DFT results

* Cd2WGeO6 (R3): PBE+rVV10L calculated electronic band gap 1.51 eV
* kyanite (Al2SiO5), at p = 4.5 GPa: HSEsol calculated electronic band gap 7.86 eV; vs experimental value: Al2SiO5 (kyanite, P-1) at ambient pressure: band gap = 9.4 eV (300 K, normal-incidence specular reflectance)
* cubic potassium hexafluorohafnate (K2HfF6) (Fm-3m): DFT (r2SCAN) (remark: doubtful) calculated electronic band gap 8.15 eV
* alpha-gallium oxide, (0001)-plane biaxial strain: +1.2%: optB88-vdW calculated electronic band gap 2.68 eV; vs experimental value: unstrained Ga2O3 (α, corundum, R-3c): band gap = 5.1 eV
* tetragonal GeZrSi2O8 (I-4m2): HSE06@PBE calculated electronic band gap 2.81 eV
* orthorhombic MgSiSb2 (Pna2_1): DFT (r2SCAN) calculated electronic band gap 1.02 eV
* monoclinic Mo4Se5S3 (Cm), +0.5% strain applied along the [010] axis: rev-vdW-DF2 calculated electronic band gap 0.83 eV
* tetragonal BaSrHf2O6 (P4/mmm): HSE06@PBE calculated electronic band gap 5.39 eV
* zinc-blende InP (F-43m), +1.2% biaxial strain in the (110) plane: DFT (LDA) calculated electronic band gap 0.42 eV; vs experimental value: unstrained InP (cubic (-43m), F-43m): band gap = 1.35 eV
* orthorhombic sodium tellurate (Na2TeO4) (Fddd): DFT-PBEsol calculated electronic band gap 2.24 eV
* Ti4AlN3 (P63/mmc), +1.6% biaxial strain in the (0001) plane: PW91 calculated electronic band gap 0.00 eV; vs experimental value: unstrained Ti4AlN3 (P63/mmc): band gap = 0 eV (a metal, no gap)
* monoclinic Al4NPAs2 (Cm): HSE06@PBE calculated electronic band gap 0.27 eV
* trigonal NiPd (P-3m1): DFT (LDA) calculated electronic band gap 0.00 eV
* rhombohedral strontium hafnate (SrHfO3) (R3m): HSE06@PBE calculated electronic band gap 5.61 eV; vs experimental value: SrHfO3 (cubic perovskite, Pm-3m): band gap = 6.1 eV
* cubic CaMgGe (F-43m), (111)-plane biaxial strain: -1%: GW (G0W0@PBE) calculated electronic band gap 1.06 eV
* tetragonal Cs2LiInCl6 (P4/mmm), biaxially strained by +1.6% in the (001) plane, cell otherwise fixed: HSE06@PBE calculated electronic band gap 2.36 eV
* trigonal AuScSe2 (P3m1): revPBE (remark: doubtful: so small a gap may close between the k-points) calculated electronic band gap 0.06 eV
* tetragonal BaSrZr2O6 (P4/mmm), P4/mmm configuration, 67% heteroatomic pairs: HSE06@PBE (remark: doubtful: the cells may differ in a second way, such as a distortion that only some of them made, so their differences needn't come from the stated change) calculated electronic band gap 5.05 eV
* orthorhombic HgZnSeTe (Pmm2): hybrid DFT (HSE06) calculated electronic band gap 0.55 eV
* matlockite (PbFCl), at p = 2 GPa: DFT (r2SCAN) calculated electronic band gap 3.94 eV; vs experimental value: PbFCl (P4/nmm) at ambient pressure: optical gap = 4.59 eV (single crystal, transmission edge)
* rhombohedral MgSc4CdAl2 (R-3m), biaxially strained by -3% in the (10-10) plane, cell otherwise fixed: DFT (LDA) calculated electronic band gap 0.00 eV
* LaLuO3 (P3m1), -0.75% uniaxial strain along [11-20]: HSE06@PBE (remark: doubtful: the k-points may have missed a band edge, or a crossing of bands) calculated electronic band gap 5.98 eV; vs experimental value: unstrained LaLuO3 (perovskite, Pnma): optical gap = 5.6 eV
* cubic CuZnAs (F-43m), (001)-plane biaxial strain: -1%: DFT-PBE calculated electronic band gap 0.00 eV
* hexagonal KHgSb (P6_3/mmc), under uniaxial strain of -4.5% in the [1-100] direction, other dimensions fixed: PBE+D3(BJ) calculated electronic band gap 0.00 eV; vs experimental value: KHgSb (P63/mmc): band gap = 0.2 eV (roughly, an indirect gap, at 10 K, by angle-resolved photoemission, on a single crystal)